Compound & Symmetry & System & lab value & Method & Remark & Result \\
\hline
Pt10Tl2AsP & Pmmm & -2.4% uniaxial strain along [100], other dimensions held & - & GGA-PBEsol & - & density of states within about 0.4 eV of the Fermi level 0.245 states/eV per atom; energy relative to the unstrained cell 9.082 meV/atom; uniaxial stress, positive in tension -7.547 GPa \\
ZrTa2N3 & C2/m & - & - & MACE-MPA-0 (machine-learned potential) & - & formation energy -1.21 eV per atom \\
spinel ZnGa2O4 & Fd-3m & - & - & PBEsol+D3 & - & volume 10.4 Å³ per atom \\
Ca2TiPbO6 & Amm2 & - & - & r²SCAN & doubtful & electron effective mass 0.66 electron masses \\
NaLi2CuTiSe4 & P-42m & - & - & rVV10 & - & theoretical smallest direct gap 1.812 eV \\
MnNiCl4 & - & 2D sheet & - & GGA-PBEsol & - & electron affinity 5.64 eV \\
β-quartz silicon(IV) oxide & - & +4.5% uniaxial strain along [1-100] & - & CHGNet 0.3.0 (machine-learned potential) & - & energy relative to the unstrained cell 9.568 meV/atom; uniaxial stress, positive in tension 5.117 GPa \\
InGa4AlP6 & P3m1 & - & - & rSCAN & - & theoretical band gap 1.40 eV \\
TiGe & P63/mmc & - & - & GGA-PBEsol & doubtful & mean Fermi velocity 2.711 10⁵ m/s \\
In2PAs & P-4m2 & - & - & r²SCAN & - & elastic constant C33 90.00 GPa; elastic constant C44 41.75 GPa; Poisson's ratio (Hill average) 0.286; Vickers hardness (empirical estimate) 4.757 GPa; longitudinal speed of sound in a polycrystal 4.518 km/s; transverse speed of sound in a polycrystal 2.475 km/s \\
MnFeNi2 & Pmmm & - & - & r²SCAN & doubtful: it includes the strain energy of another functional's geometry & formation energy -0.07 eV per atom \\
Ga3AlAs4 & Amm2 & +2.25% shear strain between [100] and [010] & - & MACE-MPA-0 (machine-learned potential) & - & lowest optical phonon at the zone centre (negative if imaginary) 59.42 cm⁻¹ \\
Si2CSn & Pmm2 & - & - & GGA-PBEsol & - & density of states within about 0.2 eV of the Fermi level 0.256 states/eV per atom; mean Fermi velocity 8.560 10⁵ m/s \\
Sc2CS & R3m & - & - & PET-MAD-S 1.6 (machine-learned potential) & - & volume 20.0 Å³ per atom \\
LiCaPb & P-6m2 & - & - & AM05 & - & formation energy -0.45 eV per atom \\
Ni4In7Sb & R3m & -1.2% biaxial strain in the (0001) plane & - & GGA-PBE & - & density of states within about 0.4 eV of the Fermi level 0.440 states/eV per atom; energy relative to the unstrained cell 2.345 meV/atom; mean in-plane stress, positive in tension -1.570 GPa \\
PbFCl-type lanthanum oxide iodide & - & - & band gap = 4.82 eV (powder, diffuse reflectance) & HSEsol & - & theoretical smallest direct gap 4.748 eV \\
monoclinic caustic soda & P21/m & -2% biaxial strain in the (001) plane & - & PBE+D4 & doubtful & hole mass (harmonic mean over directions) 1.345 m_e \\
WMo2VTe8 & Pm & -0.5% biaxial strain in the (001) plane & - & PBE+D3(BJ) & - & lattice constant a 6.288 Å; lattice constant b 3.452 Å; lattice constant c 13.14 Å; density 8.446 g/cm³; mean distance to the nearest neighbour 2.712 Å; shortest distance from Te to its first shell of neighbours 2.657 Å \\
Cd3ZnTe4 & Cm & +3% biaxial strain in the (001) plane & - & GLLB-SC & - & electron effective mass 0.08 electron masses \\
BiRuO3 & R3c & -3% uniaxial strain along [0001] & - & GGA-PBEsol & - & lattice constant a 5.778 Å; lattice constant c 12.04 Å; density 10.25 g/cm³; mean distance to the nearest neighbour 2.096 Å; shortest distance from O to its first shell of neighbours 2.031 Å; longest distance from O to its first shell of neighbours 2.053 Å \\
B3 aluminum monophosphide & - & -1.2% biaxial strain in the (110) plane & - & GFN1-xTB (tight binding) & - & lowest optical phonon at the zone centre (negative if imaginary) 374.0 cm⁻¹ \\
Ta5NbRu6 & C2/m & at 4 GPa & - & PET-OMAD-S (machine-learned potential) & - & volume 15.2 Å³ per atom \\
RbLiIBr & R3m & - & - & SevenNet-l3i5+D3(BJ) (machine-learned potential) & - & volume 32.3 Å³ per atom \\
Li4PCl & R-3m & -4.5% biaxial strain in the (0001) plane, other dimensions held & - & GLLB-SC & - & theoretical smallest direct gap 2.541 eV \\
HfRh3 & Pm-3m & - & a = 3.916 Å (Cu3Au type) & r²SCAN & - & lattice constant a 3.915 Å; density 13.48 g/cm³; mean distance to the nearest neighbour 2.769 Å; shortest distance from Hf to its first shell of neighbours 2.769 Å; longest distance from Hf to its first shell of neighbours 2.769 Å \\
potassium trifluorocobaltate(II) & P4/mmm & - & - & GGA-PBE & doubtful & density of states within about 0.4 eV of the Fermi level 0.675 states/eV per atom \\
Ga6PNAs3Sb & Cm & -1% biaxial strain in the (010) plane & - & GGA-PBE & - & volume 21.5 Å³ per atom \\
CuAu-I ordered InGaAs2 & P-4m2 & - & - & GGA-PBE & - & formation energy -0.28 eV per atom \\
rhodium(IV) oxide & Fm-3m & - & - & r²SCAN & doubtful: it includes the strain energy of another functional's geometry & energy relative to the rutile structure 336.5 meV/atom \\
BaSr2Ti3O9 & Cmmm & - & - & TPSS & - & theoretical band gap 2.06 eV \\
EuTa2Nb4O16 & Amm2 & - & - & PBE+U & - & lattice constant a 3.907 Å; lattice constant b 10.54 Å; lattice constant c 14.96 Å \\